compound & space group & system & expt. & functional & remark & result \\
\hline
AgCl3K & R-3c & started as R-3c & - & r²SCAN & - & lattice parameter a 7.159 Å; c-axis length 17.27 Å; theoretical density 3.292 g/cm³; average nearest-neighbor distance 2.684 Å; min. NN distance for Ag 2.538 Å \\
Al5SeS4 & Immm & on the lattice of Sc5SeS4 & - & r²SCAN & - & near-Fermi-level density of states (DOS, window half-width ≈ 0.2 eV) 0.404 states/eV per atom \\
As2GeNi7 & I4/mmm & - & - & PBEsol & - & ΔHf -0.28 eV/atom \\
SrWO4 & I41/amd & on the lattice of BaWO4 & - & SevenNet-0 (machine-learned potential) & - & elastic stiffness constant C44 11.86 GPa; Hill-averaged Poisson ratio 0.296; polycrystalline longitudinal elastic wave velocity vl 2.949 km/s; polycrystalline shear wave velocity 1.587 km/s; θD^el 193.9 K \\
MgAgHg2Te4 & Ama2 & - & - & HSEsol & - & near-Fermi-level density of states (DOS, window half-width ≈ 0.4 eV) 0.388 states/eV per atom \\
CoNi5 & P-62m & - & - & SevenNet-0 (machine-learned potential) & - & lowest Γ-point phonon frequency excluding acoustic modes (imaginary reported as negative) 139.2 1/cm \\
Li4Sc3Te8Y & C2/m & - & - & PET-OMat-S (machine-learned potential) & without LO-TO splitting & maximum zone-center phonon frequency (no LO-TO splitting) 305 1/cm \\
C2H12F6N2Si (methylammonium hexafluorosilicate) & C2/c & at 3 GPa & - & r2SCAN+rVV10 & - & electron band mass 0.97 m_e \\
Se8VW3 & P-6m2 & +1.6% biaxial strain in the (10-10) plane, other dimensions held & - & MS0 & - & total magnetic moment per atom 0.08 μB/atom \\
FeLaSi & P4/nmm & +3% biaxial strain in the (100) plane & - & PBEsol & - & near-Fermi-level density of states (DOS, window half-width ≈ 0.2 eV) 0.930 states/eV per atom; strain energy per atom 13.16 meV atom⁻¹; average of the two in-plane principal stresses (tension taken as positive) 3.413 GPa \\
BrHf2IN2 & Pmm2 & - & - & PET-OMAD-S+D3(BJ) (machine-learned potential) & - & ΔHf -1.81 eV/atom \\
CuF6Hf & R-3 & - & - & HSE06 & - & total magnetic moment per atom 0.12 μB/atom \\
Cu2O10P2U & C2/m & - & - & HISS & - & calculated E_gap 4.95 eV \\
Ag3SbSn2 & P4/mmm & - & - & TM & doubtful: it includes the strain energy of another functional's geometry & ΔHf 0.04 eV/atom \\
MoS2Se4Sn2 & P3m1 & - & - & LDA & - & near-Fermi-level density of states (DOS, window half-width ≈ 0.2 eV) 0.215 states/eV per atom \\
C8H6O4S2W & P-1 & at 3 GPa & - & HSE06+D3 & - & calculated lowest direct band-gap energy E_dir 2.322 eV; directionally averaged hole effective mass (harmonic mean) 3.121 m_e \\
Cd5SSeTe3 & Cm & +4.5% biaxial strain in the (001) plane & - & PBEsol & - & average of the two in-plane principal stresses (tension taken as positive) 1.843 GPa \\
GaMnNb & I4mm & - & - & MACE-MPA-0 (machine-learned potential) & - & lowest Γ-point phonon frequency excluding acoustic modes (imaginary reported as negative) 109.8 1/cm \\
tetragonal magnesium hydride & - & - & volume 10.27 Å³/atom (diffraction) & PBEsol & - & V/N 10.0 Å^3/atom \\
Ag6Ge2O7 & P21 & - & volume 14.50 Å³/atom (diffraction) & PBEsol & - & V/N 14.3 Å^3/atom \\
Au3Co3Sn2 & Pm & +2% uniaxial strain along [010] & - & PBEsol & - & near-Fermi-level density of states (DOS, window half-width ≈ 0.4 eV) 1.006 states/eV per atom; largest on-site spin moment 1.202 Bohr magnetons; strain energy per atom 1.813 meV atom⁻¹; axial stress under uniaxial loading (tensile positive) 1.840 GPa \\
Sb4SSe3Te2 & R3m & -2% biaxial strain in the (0001) plane & - & HSE06+D3 & - & V/N 27.7 Å^3/atom \\
ordered PbSe0.5Te0.5 & Fd-3m & - & - & HSE06 & - & V/N 31.8 Å^3/atom \\
ordered In0.4Ga0.6P & Imm2 & -0.8% biaxial strain in the (100) plane & - & MACE-MPA-0 (machine-learned potential) & - & V/N 22.9 Å^3/atom \\
CrSe4Zn3 & P-43m & spins alternating (111) planes & - & HSE06 & - & total magnetic moment per atom 0.00 μB/atom \\
ClCr2ISe2 & Pmm2 & - & - & rev-vdW-DF2 & - & ΔHf -0.69 eV/atom \\
ScTe (scandium monotelluride) & P63/mmc & +2% biaxial strain in the (0001) plane & unstrained ScTe (P63/mmc): volume 24.71 Å³/atom (293 K, diffraction) & r²SCAN & - & V/N 25.9 Å^3/atom \\
α-tellurium dioxide & P41212 & +1% biaxial strain in the (001) plane & unstrained TeO2 (alpha-TeO2 (paratellurite), P41212): smallest direct gap 3.79 eV (powder, diffuse reflectance spectroscopy) & DD-RSH-CAM & - & calculated lowest direct band-gap energy E_dir 4.809 eV; optical transition energy (median) 8.116 eV \\
CuAlF6 & P-3 & - & - & optPBE-vdW & doubtful & total magnetic moment per atom 0.08 μB/atom \\
AlAs2Ga7Sb6 & Pm & - & - & PET-OMAD-S+D3(BJ) (machine-learned potential) & - & V/N 26.1 Å^3/atom \\
As3GaIn4Sb2 & Imm2 & - & - & OFR2 & doubtful: it includes the strain energy of another functional's geometry & ΔHf -0.06 eV/atom \\
Ba2BiLi2Sb & P-6m2 & +4.5% shear strain between [0001] and [11-20] & - & HSEsol & - & calculated lowest direct band-gap energy E_dir 1.220 eV \\